Relaxed structures from a DFT study of Sc on As's site in As2Se3 (P21/c)

They can include metastable forms and reference structures, such as a clean host or a free molecule. Learned potentials proposed many of the starting structures, and made any amorphous part.

A periodic cell (As47ScSe72, charge -2), relaxed in r2SCAN+rVV10:
120
Lattice="0.1042 9.9959 12.0943 -0.1042 9.9959 -12.0943 -12.9675 9.9959 -0.0064" pbc="T T T"
Se -2.467 12.105 -10.68
Se -6.518 15.878 -10.161
As -11.352 17.995 -9.251
As -3.877 13.154 -8.973
Se -0.072 10.932 -8.007
Se -4.42 10.998 -7.977
Se -12.749 16.981 -7.507
Se -8.469 17.049 -7.478
Se -2.253 13.903 -7.361
Se -6.574 13.809 -7.226
As -1.672 11.811 -6.314
As -5.826 11.755 -6.18
As -10.369 21.803 -6.196
As -2.495 8.504 -5.888
As -11.352 18.234 -5.927
As -7.063 18.299 -5.919
Se -2.137 6.329 -4.871
Se -10.671 16.188 -4.871
Se -2.079 16.219 -4.863
Se -6.368 16.251 -4.877
Se -0.409 12.886 -4.621
Se -8.87 12.983 -4.623
Se -4.47 13.155 -4.562
Se -8.995 22.991 -4.554
Se -3.726 9.671 -4.225
Se -12.807 19.064 -4.154
Se -8.55 19.119 -4.171
Se -4.21 19.154 -4.217
As -0.52 6.928 -3.205
As -9.113 16.986 -3.198
As -4.788 17.036 -3.208
As -0.506 16.992 -3.186
As -4.808 6.801 -3.105
Sc -2.242 11.775 -3.07
As -10.236 11.973 -2.878
As -5.966 12.078 -2.899
As -10.433 21.96 -2.849
As -6.035 22.066 -2.827
Se -2.226 4.104 -1.914
Se -10.822 14.101 -1.905
Se -11.081 24.042 -1.857
Se -6.552 14.165 -1.846
Se -2.349 14.169 -1.836
Se -6.249 7.919 -1.468
Se -1.94 7.905 -1.476
Se -10.533 17.965 -1.464
Se -6.193 18.036 -1.467
Se -1.883 18.064 -1.47
Se -0.357 11.075 -1.296
Se -4.358 11.251 -1.256
Se -0.022 1.227 -1.197
Se -8.603 11.213 -1.24
Se -8.819 21.193 -1.207
Se -4.432 21.249 -1.205
As -3.759 3.32 -0.185
As -12.336 13.282 -0.17
As -12.683 23.09 -0.241
As -8.063 13.265 -0.13
As -3.759 13.352 -0.119
As -8.159 23.233 -0.125
As -4.918 6.715 0.119
As -0.477 6.782 0.131
As -9.105 16.775 0.132
As -4.777 16.815 0.132
As -0.537 16.761 0.129
As -9.141 26.751 0.12
Se -8.556 8.805 1.212
Se -4.226 8.779 1.168
Se -12.762 18.841 1.155
Se -8.491 18.834 1.185
Se -4.146 18.878 1.181
Se -12.817 28.795 1.175
Se -10.926 12.047 1.395
Se -11.118 22.019 1.408
Se -6.702 22.036 1.437
Se -6.694 12.025 1.485
Se -2.386 12.035 1.474
Se -10.691 25.885 1.824
Se -1.962 5.945 1.869
Se -10.601 15.92 1.861
Se -6.277 15.956 1.858
Se -2.055 15.967 1.884
As -2.616 8.073 2.813
As -11.227 18.041 2.845
As -6.88 18.08 2.844
As -6.96 8.022 2.862
As -2.572 18.12 2.871
As -12.35 13.048 3.133
As -3.785 13.044 3.206
As -8.086 13.062 3.206
As -12.444 23.024 3.163
As -8.061 23.019 3.209
Se -8.726 10.947 4.184
Se -4.387 10.926 4.199
Se -0.074 10.92 4.189
Se -8.616 20.889 4.213
Se -4.006 7.085 4.57
Se -12.646 17.035 4.568
Se -8.243 17.093 4.6
Se -3.953 17.258 4.682
Se -10.805 13.861 4.807
Se -10.82 23.776 4.818
Se -6.527 13.833 4.882
Se -2.217 13.823 4.882
As -5.89 11.771 5.934
As -1.556 11.768 5.926
As -10.171 21.729 5.887
As -2.594 8.282 6.166
As -11.228 18.234 6.171
As -6.827 18.271 6.229
Se -10.603 16.186 7.237
Se -6.268 16.184 7.354
Se -4.492 12.992 7.518
Se -0.123 12.976 7.502
Se -12.74 19.095 7.893
Se -8.42 19.082 7.896
As -8.997 16.952 8.895
As -1.516 11.967 9.241
Se -6.489 14.18 10.296
Se -10.423 17.987 10.614

A periodic cell (As47ScSe72, charge +2), relaxed in r2SCAN+rVV10:
120
Lattice="0.1042 9.9959 12.0943 -0.1042 9.9959 -12.0943 -12.9675 9.9959 -0.0064" pbc="T T T"
Se -2.467 12.007 -10.682
Se -6.48 15.895 -10.251
As -11.382 18.021 -9.273
As -3.913 13.007 -8.99
Se -4.486 10.86 -8.017
Se -0.142 10.864 -8.018
Se -12.802 17.005 -7.534
Se -8.493 16.993 -7.508
Se -2.375 13.759 -7.272
Se -6.517 13.779 -7.201
As -5.918 11.662 -6.253
As -1.707 11.674 -6.34
As -10.378 21.76 -6.195
As -2.635 8.139 -6.041
As -7.08 18.214 -5.919
As -11.488 18.3 -5.931
Se -2.104 6.151 -4.847
Se -2.034 16.093 -4.848
Se -6.468 16.167 -4.848
Se -10.894 16.276 -4.842
Se -0.463 12.655 -4.585
Se -8.865 13.002 -4.592
Se -8.982 22.951 -4.559
Se -4.438 12.853 -4.541
Se -4.177 9.178 -4.348
Se -4.237 19.017 -4.184
Se -8.607 19.096 -4.222
Se -0.089 9.159 -4.1
Sc -2.348 11.226 -3.439
As -0.58 6.995 -3.153
As -4.762 7.066 -3.167
As -4.875 16.921 -3.194
As -0.467 16.928 -3.202
As -9.238 17.007 -3.208
As -6.041 11.91 -2.881
As -10.271 11.984 -2.869
As -10.319 21.957 -2.794
As -5.999 21.973 -2.849
Se -2.242 4.086 -1.884
Se -6.49 14.037 -1.87
Se -10.852 14.095 -1.868
Se -10.861 24.106 -1.825
Se -2.047 13.529 -1.741
Se -6.239 7.981 -1.469
Se -2.001 8.045 -1.452
Se -6.264 17.933 -1.468
Se -1.916 17.91 -1.499
Se -10.585 18.04 -1.463
Se -4.363 11.015 -1.304
Se -0.065 1.198 -1.206
Se -8.666 11.186 -1.216
Se -8.716 21.201 -1.156
Se -4.424 21.184 -1.196
Se -0.661 11.724 -1.117
As -3.764 3.248 -0.171
As -12.403 13.252 -0.174
As -3.848 13.052 -0.059
As -8.057 13.235 -0.139
As -8.053 23.264 -0.124
As -0.545 6.832 0.137
As -4.865 16.692 0.115
As -0.496 16.729 0.097
As -9.198 16.778 0.117
As -12.195 23.426 0.052
As -9.139 26.755 0.12
As -4.836 6.762 0.156
Se -4.186 18.746 1.13
Se -12.899 18.908 1.137
Se -12.827 28.781 1.138
Se -8.519 8.808 1.191
Se -4.229 8.81 1.234
Se -8.492 18.805 1.177
Se -10.998 12.034 1.429
Se -6.699 12.005 1.493
Se -10.928 21.979 1.482
Se -6.665 22.004 1.46
Se -2.487 11.963 1.579
Se -6.378 15.863 1.845
Se -2.002 15.856 1.809
Se -10.759 15.975 1.814
Se -10.657 25.888 1.848
Se -2.017 5.937 1.856
As -6.935 17.989 2.838
As -2.599 17.978 2.779
As -11.304 18.101 2.811
As -6.964 8.005 2.871
As -2.639 8.029 2.89
As -12.415 13.028 3.151
As -8.129 13.037 3.22
As -12.394 22.971 3.228
As -8.01 23.032 3.219
As -3.882 13.026 3.297
Se -8.72 10.913 4.207
Se -0.015 10.862 4.216
Se -8.606 20.913 4.216
Se -4.443 10.893 4.258
Se -3.989 16.949 4.522
Se -12.665 17.043 4.542
Se -4.02 6.959 4.595
Se -8.352 17.003 4.575
Se -10.866 13.819 4.833
Se -6.589 13.804 4.923
Se -2.199 13.77 4.871
Se -10.83 23.783 4.874
As -1.551 11.72 5.921
As -10.148 21.739 5.923
As -5.944 11.743 5.973
As -6.962 18.258 6.142
As -2.61 8.15 6.21
As -11.268 18.243 6.164
Se -10.601 16.181 7.198
Se -6.17 16.259 7.219
Se -4.492 12.969 7.518
Se -0.142 12.95 7.498
Se -12.787 19.057 7.893
Se -8.45 19.084 7.88
As -9.034 16.961 8.872
As -1.551 11.957 9.228
Se -6.465 14.104 10.231
Se -10.429 17.974 10.604

A periodic cell (As47ScSe72, charge -1, atomic moments summing to 0.5 μB), relaxed in r2SCAN+rVV10:
120
Lattice="0.1042 9.9959 12.0943 -0.1042 9.9959 -12.0943 -12.9675 9.9959 -0.0064" pbc="T T T"
Se -2.521 12.073 -10.682
Se -6.494 15.91 -10.212
As -11.371 18.002 -9.262
As -3.941 13.108 -8.98
Se -0.139 10.908 -8.01
Se -4.506 10.966 -7.991
Se -12.773 16.989 -7.53
Se -8.466 17.026 -7.505
Se -2.357 13.836 -7.316
Se -6.634 13.812 -7.224
As -1.736 11.742 -6.316
As -5.908 11.751 -6.196
As -10.402 21.769 -6.207
As -2.549 8.412 -5.912
As -11.377 18.218 -5.931
As -7.067 18.262 -5.918
Se -2.117 6.272 -4.884
Se -10.695 16.169 -4.89
Se -6.381 16.217 -4.873
Se -2.098 16.184 -4.872
Se -0.462 12.794 -4.618
Se -8.932 12.976 -4.623
Se -4.535 13.1 -4.553
Se -9.032 22.955 -4.56
Se -3.854 9.509 -4.221
Se -12.845 19.043 -4.164
Se -8.576 19.088 -4.19
Se -4.234 19.117 -4.21
As -0.513 6.91 -3.205
As -9.144 16.96 -3.205
As -4.808 17.001 -3.199
As -0.534 16.96 -3.19
As -4.779 6.935 -3.107
Sc -2.297 11.726 -3.032
As -10.311 11.963 -2.887
As -6.043 12.059 -2.896
As -10.466 21.928 -2.858
As -6.077 21.993 -2.858
Se -2.28 4.096 -1.903
Se -10.894 14.082 -1.9
Se -2.384 14.118 -1.858
Se -11.12 24.011 -1.871
Se -6.604 14.142 -1.841
Se -1.92 7.905 -1.473
Se -6.256 7.955 -1.461
Se -10.555 17.953 -1.474
Se -6.225 17.998 -1.47
Se -1.913 18.021 -1.474
Se -0.408 11.054 -1.286
Se -0.112 1.206 -1.196
Se -8.698 11.199 -1.235
Se -4.433 11.218 -1.245
Se -8.861 21.176 -1.196
Se -4.487 21.216 -1.205
As -12.717 23.075 -0.251
As -3.816 3.284 -0.19
As -12.413 13.259 -0.175
As -8.206 23.229 -0.151
As -8.129 13.247 -0.135
As -3.799 13.313 -0.135
As -4.88 6.747 0.136
As -0.491 6.756 0.144
As -0.554 16.737 0.124
As -9.139 16.758 0.136
As -4.811 16.786 0.135
As -9.171 26.731 0.123
Se -12.785 18.823 1.147
Se -12.824 28.78 1.148
Se -8.554 8.8 1.177
Se -4.203 8.808 1.164
Se -8.504 18.817 1.179
Se -4.169 18.849 1.167
Se -11.007 12.031 1.406
Se -11.162 22.009 1.4
Se -6.76 22.031 1.434
Se -6.737 12.023 1.47
Se -2.432 12.019 1.471
Se -10.705 25.881 1.826
Se -2.013 5.938 1.862
Se -10.644 15.91 1.86
Se -6.316 15.94 1.866
Se -2.067 15.943 1.872
As -6.973 8.039 2.849
As -2.621 8.063 2.832
As -11.261 18.029 2.848
As -6.905 18.064 2.844
As -2.595 18.091 2.852
As -12.418 13.036 3.14
As -12.495 23.017 3.147
As -8.148 13.045 3.201
As -3.834 13.038 3.194
As -8.115 23.024 3.204
Se -8.74 10.923 4.189
Se -4.428 10.923 4.196
Se -0.114 10.916 4.185
Se -8.675 20.9 4.201
Se -4.026 7.055 4.562
Se -12.677 17.014 4.564
Se -8.269 17.075 4.61
Se -3.979 17.193 4.643
Se -10.859 13.829 4.813
Se -10.896 23.775 4.821
Se -6.588 13.827 4.885
Se -2.281 13.819 4.879
As -5.941 11.766 5.918
As -1.609 11.763 5.91
As -10.233 21.732 5.878
As -2.618 8.253 6.172
As -11.274 18.225 6.169
As -6.89 18.313 6.212
Se -10.618 16.175 7.217
Se -6.184 16.263 7.276
Se -4.548 12.989 7.516
Se -0.186 12.974 7.497
Se -12.786 19.068 7.892
Se -8.465 19.084 7.904
As -9.039 16.951 8.884
As -1.584 11.964 9.226
Se -6.571 14.106 10.243
Se -10.456 17.956 10.606

A periodic cell (As47ScSe72, charge +1, atomic moments summing to 0.7 μB), relaxed in r2SCAN+rVV10:
120
Lattice="0.1042 9.9959 12.0943 -0.1042 9.9959 -12.0943 -12.9675 9.9959 -0.0064" pbc="T T T"
Se -2.511 12.038 -10.639
Se -6.416 15.913 -10.262
As -11.316 17.99 -9.255
As -3.925 13.041 -8.924
Se -4.552 10.9 -7.986
Se -0.138 10.859 -7.986
Se -12.733 16.976 -7.535
Se -8.394 16.997 -7.52
Se -2.373 13.735 -7.19
Se -6.625 13.807 -7.205
As -1.723 11.61 -6.286
As -5.988 11.707 -6.224
As -10.354 21.747 -6.184
As -2.588 8.216 -5.952
As -11.335 18.204 -5.934
As -7.007 18.228 -5.914
Se -2.051 6.163 -4.86
Se -10.672 16.162 -4.879
Se -6.348 16.189 -4.847
Se -2.026 16.16 -4.832
Se -0.445 12.66 -4.56
Se -8.931 12.972 -4.591
Se -8.966 22.953 -4.561
Se -4.565 12.988 -4.536
Se -4.091 9.199 -4.244
Se -12.84 19.039 -4.195
Se -8.53 19.07 -4.203
Se -4.184 19.091 -4.207
As -0.448 6.917 -3.203
As -4.712 7.088 -3.177
As -9.115 16.958 -3.199
As -4.775 16.99 -3.182
As -0.464 16.987 -3.171
As -10.332 11.964 -2.859
Sc -2.404 11.97 -2.872
As -10.351 21.894 -2.861
As -6.028 21.976 -2.854
As -6.098 12.023 -2.849
Se -2.275 4.093 -1.864
Se -10.907 14.082 -1.866
Se -11.1 23.969 -1.885
Se -6.6 14.125 -1.827
Se -2.391 14.249 -1.745
Se -1.862 7.927 -1.477
Se -6.171 8.038 -1.468
Se -10.526 17.977 -1.481
Se -6.198 17.994 -1.466
Se -1.858 18.028 -1.459
Se -0.363 11.092 -1.399
Se -0.121 1.2 -1.166
Se -8.727 11.199 -1.195
Se -4.426 11.205 -1.208
Se -8.768 21.184 -1.179
Se -4.462 21.201 -1.179
As -3.803 3.267 -0.152
As -12.637 23.071 -0.215
As -12.428 13.255 -0.144
As -8.141 13.255 -0.116
As -3.806 13.297 -0.075
As -8.142 23.252 -0.15
As -4.79 6.772 0.131
As -0.482 16.742 0.119
As -9.131 16.763 0.131
As -4.795 16.774 0.138
As -9.124 26.739 0.125
As -0.445 6.753 0.153
Se -12.796 18.837 1.15
Se -8.478 8.8 1.181
Se -4.123 8.811 1.192
Se -8.477 18.812 1.18
Se -4.135 18.823 1.179
Se -12.769 28.778 1.163
Se -11.124 21.977 1.411
Se -11.021 12.034 1.454
Se -6.744 12.034 1.488
Se -2.405 12.006 1.48
Se -6.726 22.039 1.454
Se -1.996 15.908 1.844
Se -10.641 25.875 1.826
Se -1.976 5.911 1.859
Se -10.648 15.937 1.856
Se -6.306 15.921 1.859
As -6.899 8.026 2.847
As -6.904 18.033 2.848
As -2.545 18.038 2.827
As -11.235 18.059 2.846
As -2.556 8.023 2.866
As -12.44 13.019 3.185
As -3.81 13.011 3.221
As -8.13 13.057 3.227
As -12.475 22.995 3.163
As -8.104 23.033 3.209
Se -8.717 10.928 4.199
Se -4.399 10.893 4.211
Se -0.087 10.892 4.198
Se -8.659 20.904 4.204
Se -3.97 6.996 4.581
Se -12.631 17.013 4.563
Se -8.29 17.021 4.592
Se -3.947 17.047 4.571
Se -10.882 23.773 4.827
Se -10.894 13.806 4.872
Se -6.537 13.815 4.889
Se -2.242 13.791 4.881
As -1.585 11.734 5.926
As -5.902 11.754 5.93
As -10.221 21.732 5.893
As -2.565 8.209 6.186
As -11.238 18.227 6.177
As -6.911 18.276 6.174
Se -10.583 16.174 7.232
Se -6.139 16.265 7.228
Se -4.501 12.981 7.523
Se -0.179 12.961 7.519
Se -12.749 19.087 7.89
Se -8.427 19.084 7.9
As -9.007 16.962 8.895
As -1.589 11.962 9.25
Se -6.527 14.101 10.221
Se -10.409 17.973 10.616

A periodic cell (As47ScSe72), relaxed in r2SCAN+rVV10:
120
Lattice="0.1042 9.9959 12.0943 -0.1042 9.9959 -12.0943 -12.9675 9.9959 -0.0064" pbc="T T T"
Se -2.54 12.03 -10.66
Se -6.439 15.904 -10.265
As -11.356 18.007 -9.279
As -3.971 13.032 -8.95
Se -4.579 10.891 -7.993
Se -0.172 10.87 -7.977
Se -12.763 16.992 -7.548
Se -8.432 16.999 -7.536
Se -2.4 13.747 -7.26
Se -6.657 13.785 -7.22
As -1.743 11.667 -6.262
As -6.003 11.701 -6.226
As -10.398 21.739 -6.199
As -2.643 8.216 -5.97
As -11.381 18.231 -5.942
As -7.041 18.234 -5.935
Se -2.081 6.166 -4.879
Se -10.717 16.179 -4.895
Se -6.38 16.191 -4.873
Se -2.076 16.174 -4.877
Se -0.455 12.798 -4.618
Se -4.538 12.944 -4.58
Se -8.95 12.973 -4.594
Se -9.028 22.942 -4.566
Se -4.15 9.149 -4.254
Se -12.881 19.051 -4.193
Se -8.552 19.075 -4.212
Se -4.222 19.098 -4.216
As -0.485 6.922 -3.214
As -4.764 7.038 -3.207
As -9.144 16.957 -3.223
As -4.802 16.984 -3.21
As -0.503 16.972 -3.212
As -10.351 11.965 -2.866
As -6.048 11.995 -2.873
As -10.452 21.928 -2.85
As -6.08 21.969 -2.858
Sc -2.2 11.985 -2.842
Se -2.319 4.087 -1.879
Se -10.934 14.083 -1.881
Se -6.603 14.095 -1.858
Se -11.072 24.029 -1.864
Se -2.379 14.274 -1.724
Se -1.896 7.922 -1.483
Se -6.208 8.007 -1.49
Se -10.553 17.958 -1.491
Se -6.224 17.975 -1.483
Se -1.889 18.022 -1.494
Se -4.353 11.202 -1.268
Se -0.139 1.198 -1.193
Se -0.34 11.125 -1.228
Se -8.743 11.184 -1.218
Se -8.834 21.179 -1.199
Se -4.494 21.189 -1.2
As -3.839 3.251 -0.161
As -12.452 13.248 -0.157
As -12.612 23.126 -0.181
As -8.202 23.239 -0.155
As -8.14 13.231 -0.137
As -3.812 13.288 -0.091
As -0.488 6.732 0.135
As -4.823 6.755 0.111
As -9.152 16.734 0.11
As -0.513 16.743 0.089
As -4.814 16.756 0.114
As -9.159 26.726 0.103
Se -12.825 28.784 1.147
Se -8.518 8.788 1.159
Se -4.172 8.804 1.164
Se -12.808 18.797 1.152
Se -8.512 18.79 1.162
Se -4.175 18.812 1.161
Se -11.047 12.018 1.423
Se -11.094 22.006 1.441
Se -6.782 22.017 1.439
Se -6.762 11.994 1.467
Se -2.433 12.014 1.489
Se -10.652 15.886 1.839
Se -6.321 15.905 1.84
Se -2.013 15.907 1.828
Se -10.674 25.883 1.819
Se -2.014 5.906 1.852
As -6.933 8.022 2.826
As -2.597 8.028 2.837
As -11.26 18.004 2.833
As -6.928 18.02 2.824
As -2.585 18.029 2.814
As -12.455 13.008 3.172
As -8.161 13.016 3.197
As -3.855 13.015 3.214
As -12.476 23.004 3.173
As -8.152 23.012 3.198
Se -8.75 10.897 4.187
Se -4.45 10.894 4.196
Se -0.106 10.896 4.191
Se -8.711 20.89 4.202
Se -4.01 7.015 4.559
Se -12.667 16.992 4.557
Se -8.317 17.012 4.568
Se -3.985 17.021 4.555
Se -10.88 13.798 4.827
Se -10.898 23.778 4.85
Se -6.594 13.796 4.874
Se -2.276 13.79 4.872
As -5.956 11.74 5.923
As -1.615 11.734 5.911
As -10.247 21.731 5.906
As -11.263 18.217 6.149
As -2.611 8.234 6.162
As -6.937 18.262 6.154
Se -10.617 16.167 7.21
Se -6.219 16.235 7.214
Se -4.554 12.971 7.514
Se -0.212 12.96 7.508
Se -12.763 19.078 7.87
Se -8.451 19.078 7.88
As -9.038 16.953 8.868
As -1.622 11.959 9.237
Se -6.575 14.09 10.221
Se -10.443 17.963 10.594

A periodic cell (As23ScSe36), relaxed in r2SCAN+rVV10 with forces of up to 0.13 eV/Å left:
60
Lattice="0 9.9959 0 0.1042 0 12.0943 12.9675 0 0.0064" pbc="T T T"
As 3.751 6.755 0.162
As 8.133 6.79 0.173
As 12.424 6.796 0.164
Se 0.106 8.849 1.203
Se 4.406 8.797 1.221
Se 8.771 8.842 1.22
Se 1.948 2.061 1.445
Se 6.296 2.013 1.485
Se 10.635 2.06 1.514
Se 2.201 5.935 1.861
Se 6.597 5.934 1.87
Se 10.92 5.946 1.894
As 1.635 8.046 2.891
As 5.99 8.035 2.883
As 10.347 8.065 2.888
As 0.618 3.08 3.188
As 9.166 3.059 3.195
As 4.906 3.032 3.25
Se 8.552 0.909 4.146
Se 12.997 0.94 4.147
Se 4.364 0.907 4.261
Se 0.237 7.001 4.603
Se 4.617 7.009 4.625
Se 8.949 7.039 4.614
Se 2.25 3.829 4.826
Se 6.48 3.824 4.924
Se 10.702 3.77 4.901
As 11.408 1.68 5.844
As 7.135 1.736 5.911
As 2.777 1.782 5.925
As 1.635 8.221 6.209
As 6.003 8.246 6.218
As 10.405 8.207 6.192
Se 2.289 6.172 7.265
Se 6.757 6.237 7.283
Se 10.976 6.158 7.284
Se 12.738 2.786 7.483
Se 4.168 2.965 7.568
Se 8.592 2.989 7.573
Se 4.474 9.07 7.923
Se 8.893 9.171 7.883
Se 0.148 9.074 7.953
As 3.866 6.953 8.923
As 12.529 6.958 8.964
As 8.306 7.063 8.954
As 2.75 1.951 9.279
As 7.096 2.014 9.255
Sc 10.977 1.988 9.266
Se 2.121 4.051 10.258
Se 6.549 4.104 10.284
Se 10.799 4.282 10.382
Se 2.483 7.993 10.643
Se 6.84 8.018 10.659
Se 11.128 8.027 10.654
Se 4.371 1.194 10.928
Se 8.818 1.23 10.85
Se 12.835 1.15 10.896
As 0.533 3.18 11.917
As 4.994 3.243 11.991
As 9.345 3.309 12.019

A periodic cell (As47ScSe72), relaxed in r2SCAN+rVV10:
120
Lattice="0.1042 9.9959 12.0943 -0.1042 9.9959 -12.0943 -12.9675 9.9959 -0.0064" pbc="T T T"
Se -2.479 12.035 -10.668
Se -6.437 15.906 -10.265
As -11.356 18.013 -9.274
As -3.911 13.032 -8.957
Se -4.517 10.891 -7.996
Se -0.105 10.885 -7.979
Se -12.761 17 -7.541
Se -8.428 16.999 -7.53
Se -2.343 13.753 -7.27
Se -6.598 13.786 -7.229
As -1.675 11.681 -6.263
As -5.945 11.703 -6.234
As -10.323 21.755 -6.21
As -2.656 8.218 -5.97
As -11.381 18.244 -5.941
As -7.032 18.237 -5.936
Se -2.08 6.172 -4.877
Se -10.722 16.193 -4.891
Se -6.374 16.196 -4.871
Se -2.07 16.186 -4.875
Se -0.379 12.835 -4.64
Se -4.476 12.948 -4.595
Se -8.892 12.979 -4.602
Se -8.959 22.961 -4.575
Se -4.172 9.132 -4.257
Se -12.887 19.069 -4.195
Se -8.543 19.084 -4.215
Se -4.218 19.108 -4.22
As -0.489 6.941 -3.213
As -4.779 7.024 -3.209
As -9.143 16.968 -3.224
As -4.795 16.995 -3.212
As -0.499 16.989 -3.21
As -10.292 11.973 -2.873
As -5.972 11.993 -2.884
Sc -2.115 12.033 -2.851
As -10.388 21.946 -2.861
As -6.021 21.976 -2.863
Se -2.265 4.093 -1.881
Se -10.872 14.092 -1.887
Se -6.529 14.091 -1.864
Se -10.996 24.046 -1.862
Se -2.317 14.304 -1.711
Se -1.899 7.938 -1.481
Se -6.209 8.006 -1.487
Se -10.546 17.971 -1.49
Se -6.216 17.984 -1.482
Se -1.883 18.04 -1.491
Se -4.257 11.204 -1.296
Se -0.079 1.209 -1.199
Se -0.262 11.148 -1.245
Se -8.684 11.187 -1.23
Se -8.776 21.187 -1.208
Se -4.436 21.195 -1.206
As -3.784 3.256 -0.163
As -12.392 13.258 -0.163
As -12.541 23.141 -0.182
As -8.147 23.242 -0.155
As -8.074 13.23 -0.148
As -3.749 13.282 -0.095
As -0.487 6.743 0.129
As -4.821 6.757 0.11
As -9.146 16.741 0.106
As -4.808 16.761 0.111
As -0.506 16.76 0.089
As -9.157 26.73 0.103
Se -8.517 8.79 1.164
Se -4.176 8.806 1.165
Se -12.808 18.804 1.154
Se -8.508 18.794 1.163
Se -4.175 18.814 1.166
Se -12.826 28.798 1.156
Se -10.983 12.027 1.415
Se -6.697 11.982 1.448
Se -11.033 22.006 1.436
Se -6.728 22.015 1.435
Se -2.366 12.01 1.48
Se -2.009 5.912 1.848
Se -10.65 15.893 1.832
Se -6.317 15.906 1.833
Se -2.009 15.914 1.823
Se -10.677 25.891 1.818
As -6.932 8.022 2.829
As -2.598 8.033 2.835
As -11.257 18.009 2.83
As -6.926 18.017 2.823
As -2.586 18.03 2.818
As -12.383 13.022 3.165
As -8.088 13.013 3.179
As -3.792 13.011 3.204
As -12.415 23.007 3.166
As -8.096 23.015 3.193
Se -8.681 10.897 4.175
Se -4.388 10.892 4.192
Se -0.048 10.9 4.187
Se -8.657 20.894 4.2
Se -4.003 7.016 4.56
Se -12.662 16.993 4.555
Se -8.317 17.006 4.563
Se -3.987 17.013 4.553
Se -10.787 13.812 4.8
Se -10.84 23.782 4.843
Se -6.524 13.797 4.854
Se -2.215 13.795 4.86
As -5.895 11.747 5.916
As -1.561 11.741 5.904
As -10.194 21.737 5.904
As -11.256 18.222 6.143
As -2.605 8.241 6.16
As -6.935 18.253 6.151
Se -10.621 16.173 7.213
Se -6.24 16.223 7.217
Se -4.497 12.981 7.509
Se -0.159 12.97 7.5
Se -12.756 19.09 7.863
Se -8.45 19.078 7.875
As -9.041 16.958 8.871
As -1.564 11.968 9.232
Se -6.518 14.094 10.222
Se -10.439 17.975 10.598

A periodic cell (As23ScSe36, charge -2), relaxed in r2SCAN+rVV10 with forces of up to 0.10 eV/Å left:
60
Lattice="0 9.9959 0 0.1042 0 12.0943 12.9675 0 0.0064" pbc="T T T"
As 12.331 6.742 0.17
As 3.756 6.751 0.174
As 7.98 6.757 0.156
Se 0.097 8.791 1.175
Se 8.644 8.829 1.187
Se 4.334 8.803 1.25
Se 1.934 1.961 1.354
Se 10.6 2.051 1.445
Se 6.332 2.034 1.452
Se 2.218 5.875 1.863
Se 10.818 5.961 1.917
Se 6.467 5.875 1.958
As 1.621 7.988 2.876
As 5.918 8.005 2.917
As 10.236 8.116 2.863
As 0.636 2.989 3.096
As 9.189 3.116 3.131
As 4.961 3.032 3.222
Se 12.972 0.899 4.109
Se 8.629 0.98 4.155
Se 4.48 0.88 4.332
Se 0.234 6.941 4.597
Se 4.552 7.053 4.687
Se 8.887 7.249 4.692
Se 2.238 3.757 4.768
Se 10.783 3.874 4.772
Se 6.523 3.867 4.862
As 11.398 1.785 5.786
As 2.8 1.722 5.888
As 7.225 1.786 5.931
As 1.632 8.162 6.201
As 10.484 8.437 6.198
As 5.944 8.334 6.252
Se 10.861 6.269 7.239
Se 2.294 6.117 7.257
Se 6.629 6.246 7.351
Se 12.731 2.804 7.458
Se 4.139 2.959 7.528
Se 8.619 3.187 7.531
Se 9.244 9.625 7.836
Se 0.16 9.008 7.963
Se 4.4 9.053 7.961
As 3.858 6.891 8.938
As 12.432 6.88 8.94
Sc 10.837 1.707 8.953
As 8.174 6.802 9.02
As 7.101 2.234 9.213
As 2.757 1.913 9.253
Se 2.081 3.989 10.227
Se 10.88 4.093 10.221
Se 6.579 4.293 10.321
Se 6.75 7.947 10.648
Se 11.038 7.936 10.648
Se 2.443 7.927 10.651
Se 12.732 1.033 10.767
Se 8.737 1.293 10.801
Se 4.414 1.183 10.867
As 0.446 3.039 11.805
As 9.391 3.367 11.919
As 5.003 3.221 11.986

A periodic cell (As23ScSe36, charge +2), relaxed in HSE06:
60
Lattice="0 9.9959 0 0.1042 0 12.0943 12.9675 0 0.0064" pbc="T T T"
As 3.773 6.832 0.148
As 12.437 6.877 0.13
As 8.107 6.754 0.18
Se 0.045 8.947 1.131
Se 4.448 8.85 1.211
Se 8.738 8.792 1.223
Se 2.044 2.122 1.474
Se 6.302 2.074 1.519
Se 10.502 2.022 1.554
Se 6.552 5.926 1.846
Se 10.983 5.983 1.839
Se 2.186 6.058 1.823
As 1.622 8.183 2.796
As 5.988 8.024 2.864
As 10.338 8.053 2.851
As 0.606 3.072 3.22
As 9.059 3.064 3.223
As 4.949 3.106 3.283
Se 0.041 0.909 4.084
Se 8.475 0.917 4.125
Se 4.338 0.995 4.253
Se 0.273 7.139 4.545
Se 8.994 6.957 4.559
Se 4.587 7.053 4.594
Se 10.694 3.712 4.863
Se 2.155 3.853 4.873
Se 6.511 3.808 4.986
As 11.354 1.607 5.715
As 7.089 1.682 5.914
As 2.764 1.808 5.922
As 10.45 8.078 6.12
As 5.981 8.26 6.169
As 1.567 8.367 6.194
Se 2.181 6.332 7.237
Se 11.008 6.085 7.277
Se 6.761 6.283 7.263
Se 12.569 2.518 7.52
Se 8.65 2.777 7.583
Se 4.159 2.972 7.554
Se 8.904 9.122 7.772
Se 4.486 9.096 7.875
Se 12.965 9.107 8.021
Sc 10.732 1.138 8.719
As 3.833 7.017 8.867
As 12.51 6.949 8.953
As 8.288 7.052 8.95
As 7.077 1.889 9.243
As 2.84 1.992 9.317
Se 6.64 4.023 10.217
Se 10.999 3.492 10.314
Se 2.294 4.127 10.27
Se 6.832 7.948 10.645
Se 2.523 8.041 10.622
Se 11.072 8 10.614
Se 8.725 1.003 10.825
Se 4.441 1.236 10.945
Se 12.442 1.777 10.994
As 9.239 3.054 11.999
As 5.09 3.293 11.961
As 0.886 3.506 12.092
